Calculated properties

Q: What does Boltzmann equation in r2SCAN+rVV10 give for In2CaP2 [#194]?
A: The share of the lattice thermal conductivity that is tunnelling between modes at 300 K by the Boltzmann equation in r2SCAN is 1.70 %, the ratio of the best direction's lattice thermal conductivity to the worst's at 300 K by the Boltzmann equation in r2SCAN is 1.15, the lattice thermal conductivity in its worst direction at 300 K by the Boltzmann equation in r2SCAN is 5.99 W/(m K), the mean width of the phonons, as a share of their frequency, at 300 K by the Boltzmann equation in r2SCAN is 1.47 % and the mean lattice thermal conductivity at 300 K by the Boltzmann equation in r2SCAN is 6.60 W/(m K).

Experimentally, ScGdO3 (Pnma) has a thermal conductivity of 3.5 W/(m K) (350 K, 3-omega).
Q: What does Boltzmann equation in r2SCAN give for ScGdO3 [#62] (remark: without scattering by spins)?
A: The ratio of the best direction's lattice thermal conductivity to the worst's at 300 K by the Boltzmann equation in r2SCAN is 1.17, the lattice thermal conductivity in its worst direction at 300 K by the Boltzmann equation in r2SCAN is 3.78 W/(m K) and the mean lattice thermal conductivity in r2SCAN at 300 K is 4.11 W/(m K).

Q: What does DFT (LDA) give for Zn9Cu7 [#221]?
A: The density is 8.96 g/cm³, the energy above competing phases is 30 meV/atom and the states at Fermi level is 0.22 per eV per atom.

Task: estimate the r2SCAN+rVV10 result for the (210) surface plane of K2GeSe3 [#2].
Answer: surface energy 0.25 J/m²

Q: What does DFT (r2SCAN) give for Ru4Ca3Sr3O14 [#1] (remark: the magnetic order is undecided)?
A: The largest atomic moment is 1.20 μB, the magnetisation is 0.31 T, the size of the spin polarisation at Fermi level is 100 % and the lead of parallel spins over the best other order is 0.0 meV per magnetic atom.

Q: What does DFT (r2SCAN) give for the (11-23) surface plane of Ga4Co [#166] (spin polarization neglected)?
A: The surface energy is 0.98 J/m².

Task: estimate the r2SCAN+rVV10 result for the (110) surface plane of SnCs2Te5 [#140].
Answer: surface energy 0.28 J/m²

Q: What does r2SCAN+U give for FeV2O6 [C2/c]?
A: The calculated Kane energy of the transition across the least direct gap is 0.00 eV, the calculated height of the onset of absorption above the band gap is 0.06 eV, the birefringence at 589 nm is 0.338 and the refractive index at 589 nm is 2.43.

Task: estimate the DD-RSH-CAM with spin-orbit coupling result for BaBS3 [P1].
Answer: calculated band gap 3.33 eV

Task: estimate the DFT (r2SCAN) result for Nb9ZrBa4O18 [#139].
Answer: spin polarisation of the current, negative for the minority spin 0.00 %, lowest plasma frequency of any direction 0.92 eV, highest plasma frequency of any direction 3.13 eV, resistivity times mean free path 36.7 10⁻¹⁶ Ω m², resistivity times mean free path, along the best axis 25.8 10⁻¹⁶ Ω m² and resistivity times mean free path, along the worst axis 239.0 10⁻¹⁶ Ω m²

Task: estimate the r2SCANh result for TaTiTlO5 [#62].
Answer: net magnetic moment 0.00 μB per atom

Task: estimate the DFT (r2SCAN) result for AlInCu2SeS3 [#1].
Answer: shear modulus 30 GPa and Young's modulus 80 GPa